Cu2FeGaRh2O7 [#160] / r2SCAN+U, by a search for non-collinear orders / net moment with spins free to turn 0.00 μB per formula unit
bismuth rhodium oxide (BiRhO4) [#109] / r²SCAN / formation energy -0.93 eV per atom
gallium aluminum arsenide (Ga4AlAs5) [#160] / r²SCAN / shear modulus 47 GPa / Young's modulus 116 GPa
zinc cobalt sulfide (ZnCo3S4) [#31] / r²SCAN / shear modulus 33 GPa / Young's modulus 87 GPa
Y3NiBSe7 [#173] / HSE / calculated band gap 2.15 eV
iron beryllium aluminum boride (Fe5Be19Al5B) [#160] / r²SCAN / magnetic moment 0.00 μB per atom
chalcopyrite CdSiAs2, light: 638, lifetime: 1, gap: HSE06, bands: semilocal / HSE06, with r2SCAN's spin-orbit correction / calculated band gap in the cell 1.39 eV; vs experiment: band gap 1.55 eV (chalcopyrite, at Γ)
TiNbMn3Al intermetallic [#186] / r²SCAN / volume 14.6 Å³ per atom
copper tungsten selenide (Cu3WSe5) [#8] / r2SCAN+rVV10 / formation energy -0.28 eV per atom
SiO2 [#152] / r2SCAN+rVV10 / volume 12.3 Å³ per atom; vs experiment: volume 12.55 Å³/atom (diffraction)
manganese tungsten oxide (Mn2WO7) [#14] / r2SCAN+U+rVV10 / calculated band gap 1.74 eV
NaSmS2 [R-3m] / G₀W₀@HSE06 (remark: 4f levels left out) / least direct gap by G0W0 from HSE06 4.89 eV / excess of the least direct gap over the band gap by G0W0 from HSE06 0.80 eV
manganese scandium nitride (MnScN2) [#156] / r²SCAN (remark: the magnetic order is undecided) / largest atomic moment 2.91 μB / magnetisation 0.00 T / size of the spin polarisation at Fermi level 0.00 %
Ta5B2As (105) [#140] / r²SCAN / surface energy 2.82 J/m²
copper scandium sulfide (Cu3Sc5S4) [#166] / r²SCAN / magnetic moment 0.00 μB per atom
tin fluoride (SnF4) [#139] / HSE / calculated band gap 5.64 eV
BaLaMnFeO6 [#146] / r2SCAN+U / magnetic moment 0.80 μB per atom
zirconium silver silicide (Zr2AgSi) [#10] / r²SCAN / density 6.99 g/cm³ / energy above competing phases 58 meV/atom / cohesive energy 5.29 eV/atom / states at Fermi level 0.73 per eV per atom
titanium gold arsenide (Ti2Au5As2) [#139] / r2SCAN+rVV10 / volume 18.1 Å³ per atom
cobalt gold molybdenum telluride (CoAu2Mo2Te5) [#11] / r2SCAN+rVV10 / density 9.42 g/cm³ / energy above competing phases 173 meV/atom / cohesive energy 3.75 eV/atom / states at Fermi level 0.39 per eV per atom
calcium bismuth oxide (CaBi2O6) [#162], (0001) surface / r²SCAN / ionization energy 6.31 eV
monoclinic GeP / r²SCAN / bulk modulus 25 GPa
bismuth niobium rhenium oxide (BiNbReO6) [#146] / r2SCANh / magnetic moment 0.00 μB per atom
lead osmium oxide (Pb3Os2O8) [#10], (11-1) surface / r²SCAN / surface energy 0.30 J/m²